La3S4 (space group Cmmm, #65) was studied in DFT-PBEsol, where its bulk modulus equals 57 GPa. In the lab, La3S4 (I-43d) shows a bulk modulus of 71.3 GPa (experimental value quoted in Table 1).
V2ZrCo3 (space group P4/mmm, #123) was studied in DFT-r2SCAN (remark: doubtful), where its bulk modulus equals 176 GPa.